First-principles data

PET-OMat-S (machine-learned potential) predicts that lanthanum bismuthide (LaBi) in Fm3̄m has a volume of 37.0 A^3/atom.
r²SCAN+rVV10 gives the Y-Ni compound YNi in Pm3̄m (remark: doubtful: it includes the strain energy of another functional's geometry) an E_form of -0.34 eV/atom.
GGA-PBEsol predicts that Al₃AsS₃ in R3m has a ρ of 3.147 g/cc, a mean nearest-neighbour distance of 2.454 Å, a lattice parameter along the a axis of 7.655 Å, a c lattice constant of 7.861 Å and an average Al-site bond length (3 nearest neighbors) of 2.503 Å.
PET-OMat-S (machine-learned potential) predicts that MnRhNiSn in F-43m (+1% biaxial strain in the (111) plane) has a total energy per atom referenced to zero strain of 2.568 meV/atom and an average in-plane stress (tensile positive) of 2.758 GPa.
SevenNet-l3i5 (machine-learned potential) gives RbZn₂BO₃F₂ in R32 (remark: without LO-TO splitting) a highest phonon wavenumber at q = 0 (without LO–TO splitting) of 1228 1/cm.
GGA-PBE predicts that MgGeN2 in P3m1 has a compression modulus of 127 GPa.
SevenNet-0 (machine-learned potential) predicts that Mg₂SnGeO₆ in R3 has a Hill shear modulus of 71.63 GPa, a Young's modulus (Voigt–Reuss–Hill average) of 185.2 GPa, a C11 of 285.5 GPa, a C12 of 125.2 GPa, a C13 of 80.74 GPa and a C33 of 220.2 GPa.
SevenNet-0 (machine-learned potential) predicts that YGaAl₂O₆ (yttrium gallium aluminum oxide) in Pm (remark: without LO-TO splitting) has a highest phonon wavenumber at q = 0 (without LO–TO splitting) of 822 1/cm.
PBE+D3(BJ) predicts that Bi₂Sb₂P₃I₃ in Cm (-0.5% biaxial strain parallel to (001)) has a density of states N(E) averaged over approximately EF ± 0.2 eV of 0.319 states/eV per atom, a total energy per atom referenced to zero strain of 0.221 meV/atom and an average in-plane stress (tensile positive) of -0.271 GPa.
GGA-PBEsol gives Sr2TiGeO6 in Fm-3m a Hill shear modulus of 119.6 GPa, a Young's modulus (Voigt–Reuss–Hill average) of 295.4 GPa, a C11 of 327.8 GPa, a C12 of 115.1 GPa and a C44 of 129.3 GPa.
PBE+D3(BJ) predicts that alpha-tin monoxide in P4/nmm (under biaxial strain of +2.4% in the (001) plane, other dimensions fixed) has a mean nearest-neighbour distance of 2.269 Å, a shortest O nearest-neighbour distance of 2.269 Å and a distance from oxygen to the furthest atom in its first coordination sphere of 2.269 Å.
PET-OMat-S (machine-learned potential) gives the Ti-Mo compound TiMo in C2/m a volume of 16.2 A^3/atom.
HSE06@PBE predicts that a sheet of MoS2 (+1.2% biaxial strain in its plane) has a computed band gap of 1.95 eV.
rev-vdW-DF2 gives Cr₂SeTe in P4mm (fixed Mn₂SeTe cell) a computed band gap of 0.00 eV.
PBE+D3(BJ) gives InGaSe2 in R3m an E_form of -0.50 eV/atom.
PBE+U predicts that NiBi₂VO₆ (nickel bismuth vanadium oxide) in R3 has an E_form of -1.81 eV/atom.
GGA-PBEsol predicts that BaTlSiH in P3m1 (remark: without LO-TO splitting) has a highest phonon wavenumber at q = 0 (without LO–TO splitting) of 753 1/cm.
rev-vdW-DF2 gives MnFeBr₆ (manganese iron bromide) in R3 (+3.6% biaxial strain parallel to (0001)) a lattice parameter along the a axis of 6.607 Å, a c lattice constant of 17.69 Å, a ρ of 4.396 g/cc, a mean nearest-neighbour distance of 2.520 Å, a shortest Br nearest-neighbour distance of 2.512 Å and a distance from bromine to the furthest atom in its first coordination sphere of 2.581 Å.
vdW-DF2 gives trigonal tellurium (-0.75% biaxial strain parallel to (0001)) (remark: doubtful: it relaxed to a cell whose proportions differ from the given one's by over 8%) a lowest ω_opt(Γ) (< 0 if imaginary) of 71.64 1/cm.
PBE+U predicts that Cs₄Fe₃CoF₁₂ (cesium iron cobalt fluoride) in R3̄m has a lattice parameter along the a axis of 6.300 Å and a c lattice constant of 30.08 Å.
WC gives PtNiSi2 in Pmc21 (+2% uniaxial strain along [010]) a DOS at the Fermi level of 0.285 states/eV per atom.
GGA-PBEsol predicts that L12 Pt₃Ga (under uniaxial strain of -0.75% in the [111] direction) has a density of states N(E) averaged over approximately EF ± 0.2 eV of 0.621 states/eV per atom, an average band velocity magnitude at EF of 3.550 10⁵ m/s, a total energy per atom referenced to zero strain of 0.789 meV/atom and a stress along the uniaxial loading direction (positive for tension) of -2.241 GPa.
GGA-PBEsol gives the Mo-Ag compound MoAg in P4/mmm (+2.4% biaxial strain parallel to (001)) a strain along the (001) plane normal of -2.607 %.
GGA-PBE gives MnCoB2 in P21/m a net spin moment of 0.49 μB/atom. Experimentally, Co0.5Mn0.5B (alloy, Pnma) has a saturation moment per atom of 0.4245 μB (VSM).
r²SCAN predicts that SnGeSi₆ in Amm2 (under uniaxial strain of +1.6% in the [010] direction) has a lattice parameter along the a axis of 3.956 Å, a b of 8.059 Å, a c lattice constant of 11.17 Å, a ρ of 3.357 g/cc, a mean nearest-neighbour distance of 2.403 Å and a shortest Sn nearest-neighbour distance of 2.519 Å.
GGA-PBEsol predicts that Ti₄Co₇Ge₃Si₃ in R3m (under biaxial strain of -3% in the (0001) plane, other dimensions fixed) has a total energy per atom referenced to zero strain of 37.30 meV/atom and an average in-plane stress (tensile positive) of -17.30 GPa.
MACE-MPA-0 (machine-learned potential) predicts that FePtNi2 in Pmm2 (remark: without LO-TO splitting) has a highest phonon wavenumber at q = 0 (without LO–TO splitting) of 249 1/cm.
PET-OMat-S (machine-learned potential) predicts that MgGaB₂C₂ in Pmm2 has an E_form of 0.24 eV/atom.
PBE0@PBE gives rubidium hydroxide (RbOH) in P2₁/m a computed band gap of 5.71 eV.
SevenNet-0 (machine-learned potential) predicts that polar orthorhombic hafnium oxide in Pca2₁ (+2% biaxial strain parallel to (001)) has a volume of 11.6 A^3/atom. Experimentally, unstrained HfO2 (P21/c) has a volume of 11.53 Å³/atom (diffraction).
LDA (VWN) predicts that gallium selenide (GaSe) in C2/m has a directional harmonic mean hole mass ⟨1/mh*⟩⁻¹ of 0.289 m_0. Experimentally, GaSe (phase not stated) has a hole mass of 0.5 m_e (density-of-states, approximate value, p-type, Hall constant).
GGA-PBEsol predicts that SrSbP in P4/nmm (+1.6% biaxial strain parallel to (001)) has a volume of 28.9 A^3/atom.